First-principles data

At the GGA-PBEsol level, the (010) surface of Ta2NbTe6 (C2/m) (7.2 Å film) shows an average nearest-neighbour interatomic distance of 2.637 angstrom, a distance between the top and bottom atomic planes of the slab of 6.370 angstrom and a minimum atomic pair distance r_min of 2.582 angstrom.
At the MACE-MPA-0 (machine-learned potential) level, a sheet of Hf4Te7Se (remark: doubtful: the cell and its end members may not have kept one structure) shows a mixing energy relative to isostructural HfSe2 and HfTe2 sheets of -0.337 meV per atom.
At the GGA-PBEsol level, the (010) surface of CuNiCo (Imm2) (5.4 Å slab) (remark: doubtful: it includes the strain energy of another functional's geometry) shows a surface energy γ of 2.85 J/m².
At the GGA-PBEsol level, the (11-20) surface of Sn2SeTe (R-3m) (4.3 Å slab) shows an electron affinity (EA) of 3.76 eV.
According to HSE06@PBE, a two-dimensional crystal of Sn2ZrS6 (C2/m) (1L) has a calculated band-gap energy of 1.94 eV.
According to LDA, the neutral Cd vacancy (site 3 of 4) in ZnCdS2 (P3m1) (calculated in a cell of 48 atoms) (remark: doubtful: the moment doesn't fit the electron count, so bands are partly filled on this k-mesh) has a M_tot per cell of 1.54 μ_B and a maximum spin magnetic moment on a single atom of 0.344 μ_B.
According to MACE-MPA-0 (machine-learned potential), the (11-20) surface of AlScO3 (R-3) (10.2 Å slab) has a surface energy γ of 1.36 J/m².
At the HSEsol level, the (11-20) surface of Hg2SSe (P3m1) (6.5 Å slab) shows an electron affinity (EA) of 4.46 eV.
At the GGA-PBEsol level, a neutral Ga-on-In antisite defect in GaInSc2O6 (R3) (calculated in a cell of 40 atoms) shows a mean outward displacement of first-shell atoms from the defect site of -0.120 angstrom and a largest atomic shift in the host crystal of 0.182 angstrom.
At the LDA level, GaInS3 (C2/m) shows a me* of 0.10 mₑ.
According to r2SCAN+SOC, Rh2Ru5 (C2/m) (remark: doubtful: it includes the strain energy of another functional's geometry) has a heat of formation of 0.07 eV atom⁻¹.
According to GGA-PBE, Sb substituting for Mn in MnSe (R-3m) (1 in 14) has a substitutional energy of 1.61 eV.
According to GGA-PBE, AlB2-type CrB2 has a near-Fermi-level density of states (DOS, window half-width ≈ 0.4 eV) of 0.663 states/eV per atom and a maximum spin magnetic moment on a single atom of 1.314 μ_B. Experimentally, CrB2 (P6/mmm) has an ordered moment of 0.5 μB (hexagonal C32 (AlB2-type), single crystal, for Cr, neutron scattering).
At the PBE0@PBE level, the (11-20) surface of CuPt-ordered GaInP2 (8.0 Å slab) shows an electron affinity (EA) of 3.35 eV.
At the GGA-PBEsol level, a W-on-Mo substitution in A15 Mo3Si (Pm-3n) (16.7% W doping) shows a near-Fermi-level density of states (DOS, window half-width ≈ 0.4 eV) of 0.472 states/eV per atom.
According to GGA-PBEsol, the (100) surface of YSc2InN4 (I-4m2) (4.6 Å film) has an electron affinity (EA) of 2.65 eV.
According to r²SCAN, chalcopyrite SnZnP2 has a lattice parameter a of 5.652 angstrom and a c-axis length of 11.31 angstrom. In the lab, SnZnP2 (I-42d) shows a = 5.65, c = 11.3 Å.
At the PBE+D3(BJ) level, a two-dimensional crystal of SbVSe4 (P2/m) (1L) (remark: doubtful) shows an average nearest-neighbour interatomic distance of 2.559 angstrom and a unit-cell parameter b of 6.609 angstrom.
According to GGA-PBE, a Pt-on-Ag substitution in AgNi (R-3m) (1/16 substitution) (remark: doubtful) has a near-Fermi-level density of states (DOS, window half-width ≈ 0.4 eV) of 1.085 states/eV per atom, an electron spin polarization in an energy window around EF of -42.99 % and a M_tot per cell of 5.619 μ_B.
At the PBE+D3(BJ) level, VSe2 (P-3m1) shows a magnetic moment per atom of 0.16 μB/atom.
At the WC level, Mg3F2Br4 (I4/mmm) shows a calculated band-gap energy of 3.45 eV.
According to GGA-PBE, the (010) surface of BiIn2Au3 (C2/m) (5.4 Å slab) has a surface energy γ of 0.29 J/m².
According to SevenNet-l3i5 (machine-learned potential), the (110) surface of AlTa (P4/mmm) (6.0 Å slab) has a surface energy γ of 2.00 J/m².
At the RPBE level, the (11-20) surface of wurtzite CuCl (P63mc) (7.4 Å film) shows an ionization potential of 5.04 eV.
At the PBE+D3 level, a two-dimensional crystal of Hg2GeO4 (Fddd) (thickness of 2 layers) shows a hole eff. mass (directional harmonic avg.) of 1.606 mₑ.
At the GGA-PBE level, a neutral W-on-Mo antisite in W2MoSi6 (C222) (36-atom cell, from the pure elements) (remark: doubtful: it includes the strain energy of another functional's geometry) shows an E_f of 0.50 eV.
According to RPBE, a neutral In-on-As antisite defect (site 2 of 2) in In5NP2As2 (Cm) (calculated in a cell of 30 atoms) (remark: doubtful) has a M_tot per cell of 0.415 μ_B and a maximum spin magnetic moment on a single atom of 0.057 μ_B.
According to HSE06, a sheet of Ge2SSe (Pmc21) (1 layer) has an electron affinity (EA) of 3.03 eV.
At the GGA-PBEsol level, a neutral O interstitial in alpha-GaAgO2 (R-3m) (calculated in a cell of 28 atoms) shows a M_tot per cell of 2 μ_B and a maximum spin magnetic moment on a single atom of 0.603 μ_B.
According to rev-vdW-DF2, a two-dimensional crystal of Ge2NI (Pmn2_1) (1L) has an electron affinity (EA) of 4.42 eV.
At the WC level, the (110) surface of TiHf2C2O (I4/mmm) (6.8 Å slab) shows a vacuum work function of 2.99 eV.
According to GGA-PBEsol, Cu2SSe (P3m1) has a near-Fermi-level density of states (DOS, window half-width ≈ 0.4 eV) of 0.342 states/eV per atom.